First-principles data

According to PBE, Mg₃Zn₃S₅Te (P3m1) has a volume of 23.2 Å³/atom.
At the PBE level, Ga₂NP (P3m1) (ε_biax = +2% in the (0001) plane) shows a density of states within about 0.2 eV of the Fermi level of 0.078 states/eV per atom, an energy relative to the unstrained cell of 8.249 meV/atom and a mean in-plane stress, positive in tension of 3.940 GPa.
Experimentally, TaV2 (Fd-3m) has a = 7.16 Å (MgCu2 type, neutron diffraction). According to PBE, C15 Laves phase TaV₂ has a lattice constant a of 7.129 Å, a density of 10.37 g/cm³ and a mean distance to the nearest neighbour of 2.665 Å.
Experiment gives unstrained Ir2ZnB2 (I4/mmm) a volume of 11.08 Å³/atom (diffraction). At the revPBE level, Ir₂ZnB₂ (I4/mmm) (ε_biax = -3.6% in the (001) plane) shows a volume of 11.2 Å³/atom.
According to r2SCAN+rVV10, Ni2AuAlSb2 (R3m) (-3.6% biaxial strain in the (0001) plane, other dimensions held) has a density of states within about 0.2 eV of the Fermi level of 0.333 states/eV per atom.
According to r2SCAN+rVV10, Mn4SeTe3 (P4mm) (+1% biaxial strain in the (001) plane) has a largest spin moment on one atom of 4.044 μB.
According to PBEsol, GaAl₅P₆ (Cm) (under uniaxial strain of -1.6% in the [010] direction) has a volume of 20.3 Å³/atom.
According to PBEsol, GaInO₃ (R3c) has a density of 6.981 g/cm³, a mean distance to the nearest neighbour of 1.979 Å, a lattice constant a of 5.268 Å, a lattice constant c of 13.81 Å and a mean distance from the Ga site to its 6 nearest neighbours of 2.025 Å.
According to PBEsol, PbAl₂HfO₆ (P4/mmm) (under 2 GPa) (remark: doubtful) has a hole mass (harmonic mean over directions) of 0.461 m_e.
In experiments on WSi2 (I4/mmm), the highest zone-centre phonon is 450 cm⁻¹ (film, Raman scattering). At the PBEsol level, tetragonal WSi₂ (ε_biax = -1% in the (001) plane) (remark: without LO-TO splitting) shows a highest zone-center phonon frequency of 442 cm-1.
According to PET-OMAD-S (machine-learned potential), Mg₂YCP (P4mm) has a shear modulus (Hill average) of 50.61 GPa, a Young's modulus (Hill average) of 125.1 GPa, an elastic constant C11 of 188.6 GPa, an elastic constant C12 of 33.71 GPa, an elastic constant C13 of 57.55 GPa and an elastic constant C33 of 81.49 GPa.
At the PBE level, Ca4CSeI2 (C2/m) shows a shear modulus (Hill average) of 21.96 GPa, a Young's modulus (Hill average) of 54.01 GPa, a Poisson's ratio (Hill average) of 0.230, a longitudinal speed of sound in a polycrystal of 4.091 km/s and a transverse speed of sound in a polycrystal of 2.424 km/s.
At the PET-OMat-S (machine-learned potential) level, PdCuCoSn (P3m1) shows an elastic constant C44 of 29.29 GPa, a Poisson's ratio (Hill average) of 0.441, a longitudinal speed of sound in a polycrystal of 3.660 km/s, a transverse speed of sound in a polycrystal of 1.190 km/s and an elastic Debye temperature of 157.7 K.
At the PBE level, Ti₄V₄CN₇ (Amm2) (remark: doubtful: it includes the strain energy of another functional's geometry) shows a formation energy of -1.49 eV/atom.
At the MACE-MPA-0 (machine-learned potential) level, NiAs-type NiBi (ε_biax = +0.8% in the (112̄0) plane) shows a volume of 20.1 Å³/atom.
At the PBEsol level, InGaPSb (R3m) (-1.5% uniaxial strain along [11-20]) shows a lattice constant a of 4.218 Å, a lattice constant c of 21.19 Å, a density of 5.204 g/cm³, a mean distance to the nearest neighbour of 2.543 Å, a shortest distance from Ga to its first shell of neighbours of 2.496 Å and a longest distance from Ga to its first shell of neighbours of 2.649 Å.